First-principles data

HSE06@PBE predicts that In2AlN3 [I-4m2] (ε = +3.6% along [001], all other strain components zero) has a calculated minimum direct band gap of 1.292 eV.

GW (G0W0@PBE) predicts that InAlP2 [P3m1] (using the GaAlP2 cell parameters) has a calculated minimum direct band gap of 2.798 eV. In the lab, Al0.5In0.5P (alloy, F-43m) shows a smallest direct gap of 2.61 eV (film, 6e+17 carriers per cm³, p-type cladding layer in laser structure, photoreflectance).

GW (G0W0@LDA) gives zinc-blende InP [F-43m] a calculated minimum direct band gap of 1.244 eV. Measurements on InP (F-43m) find a band gap of 1.41 eV (direct).

PBE0@PBE predicts that InGaB2N4 [I-4] has a calculated minimum direct band gap of 4.731 eV.

HSE06 predicts that GeSSe [P3m1] has a calculated minimum direct band gap of 1.445 eV.

HSE06@PBE predicts that cubic cadmium difluoride (2.5 GPa) has a calculated minimum direct band gap of 5.677 eV. As measured, CdF2 (Fm-3m) at ambient pressure has a smallest direct gap of 8.4 eV.

GLLB-SC gives Sc2GaN3 [I4/mmm] a calculated minimum direct band gap of 1.957 eV.

GW (G0W0@PBEsol) gives zinc monoselenide (ZnSe) a calculated minimum direct band gap of 2.331 eV. Experiment gives ZnSe (F-43m) a band gap of 2.8 eV (bulk).

PBE0 predicts that antifluorite dipotassium monoxide has a calculated minimum direct band gap of 4.425 eV.

PBE gives NaCl-type caesium fluoride (3 GPa) a calculated minimum direct band gap of 5.713 eV.

PBE gives antifluorite dilithium oxide (+2.4% equibiaxial strain in (111), other strain components zero) a calculated minimum direct band gap of 5.035 eV.

HSE06@PBE gives zinc monoxide (ZnO) a calculated minimum direct band gap of 2.578 eV. In the lab, it shows a band gap of 3.35 eV (hexagonal).